Computed values

When Zn$_2$InSc$_3$O$_8$ [R$\bar{3}$m] is calculated with MACE-MPA-0 (machine-learned potential), the elastic constant C$_{44}$ is 55.13 GPa, the isotropic Poisson ratio (VRH) is 0.312, the longitudinal wave velocity of the polycrystalline aggregate is 6.976 km/s, the v$_t$ (polycrystal) is 3.643 km/s and the θ$_D$ from elastic constants is 523.0 K.

When Al$_3$P$_2$As [P3m1] is calculated with MACE-MPA-0 (machine-learned potential), the elastic constant C$_{44}$ is 36.34 GPa.

We ran DFT (PBEsol) on B2 ScAg [Pm-3m] and found that its elastic constant C$_{44}$ is 48.92 GPa, its isotropic Poisson ratio (VRH) is 0.344, its longitudinal wave velocity of the polycrystalline aggregate is 4.545 km/s, its v$_t$ (polycrystal) is 2.218 km/s and its θ$_D$ from elastic constants is 276.3 K.

When MoCoAl$_{10}$ [R$\bar{3}$] is calculated with MACE-MPA-0 (machine-learned potential), the elastic constant C$_{44}$ is 48.98 GPa.

In the lab, C (P63/mmc) shows a C44 of 4.95 GPa (single crystal, 300 K) and a Poisson's ratio of 0.31 (graphite, polycrystal, 298 K, isotropic graphite, extrapolated to zero porosity). We ran GFN1-xTB (tight binding) on graphite (carbon) [P6$_3$/mmc] and found that its elastic constant C$_{44}$ is 0.73 GPa and its isotropic Poisson ratio (VRH) is 0.247.

Experimentally, Nb0.5Ta0.5 (alloy, Im-3m) has a Debye temperature of 260 K (calorimetric, low-temperature specific heat). We ran DFT (PBE) on ordered Nb$_{0.5}$Ta$_{0.5}$ [Pm$\bar{3}$m] and found that its elastic constant C$_{44}$ is 44.91 GPa, its isotropic Poisson ratio (VRH) is 0.379, its longitudinal wave velocity of the polycrystalline aggregate is 4.519 km/s, its v$_t$ (polycrystal) is 1.994 km/s and its θ$_D$ from elastic constants is 254.5 K.

When Cd2AsCl [P3m1] is calculated with PBEsol+D3(BJ) (remark: doubtful: it relaxed to a cell whose proportions differ from the given one's by over 8%), the elastic constant C$_{44}$ is 6.13 GPa and the isotropic Poisson ratio (VRH) is 0.448.

When Al$_6$P$_5$N [P31m] is calculated with GFN1-xTB (tight binding), the elastic constant C$_{44}$ is 31.02 GPa, the isotropic Poisson ratio (VRH) is 0.285, the empirically estimated Vickers hardness is 5.470 GPa, the longitudinal wave velocity of the polycrystalline aggregate is 7.230 km/s, the v$_t$ (polycrystal) is 3.962 km/s and the θ$_D$ from elastic constants is 485.9 K.

We ran SevenNet-l3i5 (machine-learned potential) on SrPbHf2O6 [P4/mmm] and found that its elastic constant C$_{44}$ is 69.92 GPa, its isotropic Poisson ratio (VRH) is 0.274, its longitudinal wave velocity of the polycrystalline aggregate is 5.686 km/s, its v$_t$ (polycrystal) is 3.173 km/s and its θ$_D$ from elastic constants is 433.5 K.

When Fe$_5$CoPtNi [P4/mmm] is calculated with MACE-MPA-0 (machine-learned potential), the elastic constant C$_{44}$ is 104.3 GPa, the isotropic Poisson ratio (VRH) is 0.344, the longitudinal wave velocity of the polycrystalline aggregate is 5.011 km/s, the v$_t$ (polycrystal) is 2.446 km/s and the θ$_D$ from elastic constants is 353.6 K.

We ran PET-OMat-S (machine-learned potential) on Ta$_6$PtAl [P$\bar{4}$m2] and found that its elastic constant C$_{44}$ is 55.99 GPa.

When Pb$_3$ZrTi$_2$O$_9$ [P4mm] is calculated with MACE-MPA-0 (machine-learned potential), the elastic constant C$_{44}$ is 8.68 GPa and the isotropic Poisson ratio (VRH) is 0.335.

When ordered Ca$_{0.5}$Sr$_{0.5}$HfO$_3$ [P4/mmm] is calculated with MACE-MPA-0 (machine-learned potential), the elastic constant C$_{44}$ is 66.04 GPa, the isotropic Poisson ratio (VRH) is 0.274, the longitudinal wave velocity of the polycrystalline aggregate is 6.444 km/s, the v$_t$ (polycrystal) is 3.596 km/s and the θ$_D$ from elastic constants is 494.6 K.

When SiO2 (P3221) is measured, the C44 is 57.9 GPa (α-quartz, 298 K, constant electric field). When quartz (silica) [P3$_2$21] is calculated with PET-OMat-S (machine-learned potential) (remark: doubtful: the cell is unstable against strain in DFT), the elastic constant C$_{44}$ is 55.28 GPa.

When Sc$_5$N$_3$P$_2$ [R$\bar{3}$m] is calculated with PET-OMat-S (machine-learned potential), the elastic constant C$_{44}$ is 112.8 GPa.

Measurements on Au (Fm-3m) find a C44 of 42 GPa (cubic, single crystal, 296.5 K), a Poisson's ratio of 0.42 (fcc, as drawn), a longitudinal speed of sound of 3240 m/s (293 K, hard drawn), a transverse speed of sound of 1.2 km/s (polycrystal, 295 K) and a Debye temperature of 165 K (compiled low-temperature limit). We ran DFT (LDA) on Au [Fm-3m] and found that its elastic constant C$_{44}$ is 66.83 GPa, its isotropic Poisson ratio (VRH) is 0.412, its longitudinal wave velocity of the polycrystalline aggregate is 3.661 km/s, its v$_t$ (polycrystal) is 1.414 km/s and its θ$_D$ from elastic constants is 187.1 K.

When Sr2AsF [P4/mmm] is calculated with DFT (PBEsol) (remark: doubtful), the elastic constant C$_{44}$ is 19.74 GPa, the isotropic Poisson ratio (VRH) is 0.230, the longitudinal wave velocity of the polycrystalline aggregate is 4.512 km/s, the v$_t$ (polycrystal) is 2.672 km/s and the θ$_D$ from elastic constants is 299.5 K.

In the lab, Al (Fm-3m) shows a C44 of 28.4 GPa (fcc, single crystal, 298 K). When aluminum is calculated with revPBE, the elastic constant C$_{44}$ is 30.11 GPa.

When GaB$_5$P$_3$As$_3$ [P3m1] is calculated with PET-OMat-S (machine-learned potential), the elastic constant C$_{44}$ is 74.48 GPa, the isotropic Poisson ratio (VRH) is 0.214, the empirically estimated Vickers hardness is 13.19 GPa, the longitudinal wave velocity of the polycrystalline aggregate is 7.433 km/s, the v$_t$ (polycrystal) is 4.484 km/s and the θ$_D$ from elastic constants is 611.5 K.

Experiment gives AlAs (F-43m) a longitudinal speed of sound of 5.7 km/s (approximate, derived from GaAs/AlAs superlattice line frequencies with elastic model, along growth axis, Raman folded acoustic phonons) and a Debye temperature of 416 K (single crystal). Experiment gives AlAs (sphalerite, F-43m) a microindentation hardness of 5 GPa (50 g load). Experiment gives AlAs (zincblende, F-43m) a Poisson's ratio of 0.3. When wurtzite aluminum arsenide [P6$_3$mc] is calculated with PET-OMat-S (machine-learned potential), the elastic constant C$_{44}$ is 34.45 GPa, the isotropic Poisson ratio (VRH) is 0.249, the empirically estimated Vickers hardness is 6.098 GPa, the longitudinal wave velocity of the polycrystalline aggregate is 5.800 km/s, the v$_t$ (polycrystal) is 3.353 km/s and the θ$_D$ from elastic constants is 386.6 K.

We ran rigid-ion Morse (force field) on ordered Ba$_{0.5}$Sr$_{0.5}$GeO$_3$ [P4/mmm] and found that its elastic constant C$_{44}$ is 156.5 GPa, its isotropic Poisson ratio (VRH) is 0.278, its longitudinal wave velocity of the polycrystalline aggregate is 7.021 km/s, its v$_t$ (polycrystal) is 3.892 km/s and its θ$_D$ from elastic constants is 569.9 K.

We ran PET-OMat-S (machine-learned potential) on Na$_4$PtPd [R$\bar{3}$m] and found that its elastic constant C$_{44}$ is 8.02 GPa, its isotropic Poisson ratio (VRH) is 0.341, its longitudinal wave velocity of the polycrystalline aggregate is 2.773 km/s, its v$_t$ (polycrystal) is 1.363 km/s and its θ$_D$ from elastic constants is 151.9 K.

We ran MACE-MPA-0 (machine-learned potential) on Al$_2$PN [P$\bar{4}$m2] (in the Ga$_2$PN lattice) and found that its elastic constant C$_{44}$ is 73.43 GPa.

We ran MACE-MPA-0 (machine-learned potential) on V$_2$O$_2$Se [I4/mmm] and found that its elastic constant C$_{44}$ is 58.39 GPa, its isotropic Poisson ratio (VRH) is 0.291, its longitudinal wave velocity of the polycrystalline aggregate is 6.716 km/s, its v$_t$ (polycrystal) is 3.646 km/s and its θ$_D$ from elastic constants is 511.7 K.